Simulation summary

| formula | space group | case | functional | remark | result | experimental value |
|---|---|---|---|---|---|---|
| TiAl3-type Ga3Nb | - | (100) facet, 3.8 Å film | PBE | - | calculated E_g 0.00 eV | - |
| Ta5ZrC6 | P-3m1 | neutral vacancy on the tantalum sublattice (VTa) (site 1 of 3), 36-atom cell | PBE | - | mean outward relaxation of the nearest neighbours around the defect 0.035 Å; largest displacement magnitude among host-lattice atoms 0.087 Å | - |
| WNbS3Se | P3m1 | neutral tungsten self-interstitial (W_i), 24-atom cell | r2SCAN+rVV10 | - | DOS within ~0.4 eV of E_F 0.312 states/eV per atom | - |
| tetragonal lanthanum dicarbide | I4/mmm | (001) facet, 9.8 Å film | LDA | doubtful: it includes the strain energy of another functional's geometry | surface energy γ 1.09 J/m² | - |
| LiC6 | P6/mmm | Mg substituting for Li, under -3% of biaxial strain in the (0001) plane, 1 in 6 | PBEsol | - | unit cell dimension a 4.180 Å | - |
| chalcopyrite CuGaSe2 | I-42d | (110) surface, 8.0 Å film | r2SCAN+D3(BJ) | - | valence band maximum below the vacuum level 5.32 eV | - |
| ordered YSc0.5Ga0.5N2 | R3m | (11-20) facet, 6.6 Å film | PBEsol | - | valence band maximum below the vacuum level 3.40 eV | - |
| boron arsenide (BAs) | P63/mmc | ultrathin sheet, 4 layers | rev-vdW-DF2 | - | E_vac − E_CBM 5.12 eV | - |
| orthorhombic MgSiN2 | Pna21 | (010) surface, 16.2 Å film | optB88-vdW | - | valence band maximum below the vacuum level 5.59 eV | - |
| ordered Hf0.5Ti0.5GaAs | C2 | (100) facet, 4.4 Å film | PBE | - | vacuum work function 4.21 eV | - |
| In2GaAlAs4 | Pmm2 | neutral In-on-As antisite (next to 2 Al and 2 Ga), 32-atom cell, from the pure elements | PBE | doubtful: it includes the strain energy of another functional's geometry | ΔE_f 2.89 eV | - |
| Hf3SSe5 | P3m1 | bromine-on-selenium substitution (BrSe) (site 1 of 5), 1 in 20 | r2SCAN+D3(BJ) | doubtful | total spin moment per cell 0.278 Bohr magnetons; maximum local spin moment 0.034 Bohr magnetons | - |
| ordered In0.75Ga0.25As | R3m | iron-on-gallium substitution (FeGa), 1 in 4 | PBE | doubtful: the moment doesn't fit the electron count, so bands are partly filled on this k-mesh | calculated energy gap between occupied and unoccupied states 0.000 eV | - |
| selenium (Se) | Pm-3m | - | PBEsol | - | DOS within ~0.4 eV of E_F 0.500 states/eV per atom | - |
| Fe2P-type palladium silicide | - | (10-10) facet, 22.4 Å film | PBEsol | - | vacuum work function 4.82 eV | Pd2Si (P-62m): work function = 5.1 eV (approximate mid-value of reported values) |
| MoIrO5 | Amm2 | (010) facet, 3.9 Å film | r2SCAN | - | DOS within ~0.2 eV of E_F 0.238 states/eV per atom | - |
| GeSi3C | Cm | (010) facet, 5.3 Å film | PBEsol | - | vacuum work function 4.79 eV | - |
| zinc-blende AlP | F-43m | (110) surface, 5.8 Å film | LDA | - | valence band maximum below the vacuum level 5.73 eV | - |
| AlBa2As | Amm2 | (010) facet, 12.7 Å film | PBE | - | vacuum work function 2.84 eV | - |
| Ru4LaP12 | Im-3 | cobalt-on-ruthenium substitution (CoRu), 1 in 8 | PBEsol | - | energy of substitution -0.15 eV | - |
| SnZrHf2Si4O16 | P-4m2 | - | r2SCAN | - | m_h* (harmonic average over directions) 2.304 m_0 | - |
| Ni2PtSi6 | P-3m1 | (11-20) facet, 3.9 Å film | PBEsol | - | vacuum work function 4.48 eV | - |
| ordered In0.5Ga0.5As | P3m1 | (11-20) facet, 6.3 Å film | PBEsol | doubtful: it includes the strain energy of another functional's geometry | surface energy γ 0.54 J/m² | - |
| rhodium (Rh) | Fm-3m | (111) facet, 4.4 Å film | PW91 | - | calculated E_g 0.00 eV | bulk Rh (Fm-3m): band gap = 0 eV (a metal, no gap) |
| MoReS2Te2 | P3m1 | bismuth-on-tellurium substitution (BiTe) (next to 3 Re), 1 in 8 | LDA | - | DOS within ~0.4 eV of E_F 0.322 states/eV per atom | - |
| Si2CGe | Pmm2 | neutral vacancy on the germanium sublattice (VGe), 32-atom cell | LDA | - | DOS within ~0.4 eV of E_F 0.185 states/eV per atom | - |
| HfSSe | C2/m | - | PBE+D3(BJ) | - | average interlayer spacing 5.977 Å | - |
| ordered SrZr0.5Ti0.5O3 | P4/m | - | MACE-MPA-0+D3(BJ) (machine-learned potential) | - | V/N 13.1 Å3/atom | - |
| Al2CoRh | P4/mmm | (110) facet, 4.2 Å film | PBE | - | surface energy γ 2.06 J/m² | - |
| Ga4Se3S | P3m1 | Si substituting for Ga (site 3 of 4), 25% Si | PBE0 | doubtful | total spin moment per cell 0.251 Bohr magnetons; maximum local spin moment 0.063 Bohr magnetons | - |
| NiPtAs4 | P21/c | - | PBEsol | - | avg. distance from Pt to its 6 NNs 2.485 Å; avg. distance from Ni to its 6 NNs 2.387 Å | - |
| alpha-Ga4GeO8 | - | neutral vacancy on the oxygen sublattice (VO) (next to 1 Ga and 2 Ge), 26-atom cell, from the pure elements | PBE | - | ΔE_f 3.99 eV | - |